Simulation summary

We ran DFT-PBE on natrite (soda ash) (-1.5% biaxial strain in the (001) plane) and found that its V/N is 12 Å3/atom. Measurements on unstrained Na2CO3 (C2/m) find a volume of 11.39 Å³/atom (110 K, diffraction).
We ran SevenNet-l3i5 (machine-learned potential) on tetragonal lanthanum niobate (LaNbO4) (P-4m2) and found that its V/N is 13 Å3/atom. Experimentally, LaNbO4 (C2/c) has a volume of 13.95 Å³/atom (diffraction).
When body-centered cubic molybdenum (at 20 GPa) is calculated with spline MEAM (force field), the V/N is 15 Å3/atom. In experiments on Mo (Im-3m) at ambient pressure, the volume is 15.58 Å³/atom (diffraction).
We ran LAK on orthorhombic yttrium niobate (YNbO4) (Cmmm) (at 6 GPa) and found that its V/N is 13 Å3/atom. As measured, YNbO4 (C2/c) at ambient pressure has a volume of 12.36 Å³/atom (diffraction).
We ran DFT (LDA) on tetragonal CsPb2I5 (I4/mcm) and found that its V/N is 37 Å3/atom.
We ran PET-OMat-S (machine-learned potential) on Ca2TiMoO6 (P4/mmm) and found that its V/N is 12 Å3/atom.
When tetragonal ordered Ga0.5In0.5N (P4/mmm) is calculated with PET-MAD-S 1.6 (machine-learned potential), the V/N is 11 Å3/atom.
We ran DFT-PBEsol on L12 PtCu3 and found that its V/N is 12 Å3/atom.
We ran EAM (force field) on tetragonal TiNiCu2Al8 (P422) (-1.2% biaxial strain in the (110) plane) and found that its V/N is 17 Å3/atom.
When Ti2N2O (Cmc21) (+1% uniaxial strain along [100]) is calculated with PET-OMat-S (machine-learned potential), the V/N is 17 Å3/atom.
When trigonal ordered ZrW0.5Mo0.5S4 (P3m1) (at 3 GPa) is calculated with GFN1-xTB (tight binding) (remark: doubtful: it relaxed to a cell whose proportions differ from the given one's by over 8%), the V/N is 18 Å3/atom.
We ran EAM (force field) on tetragonal Ni5Au3 (I4/mmm) (-3% biaxial strain in the (110) plane) and found that its V/N is 13 Å3/atom.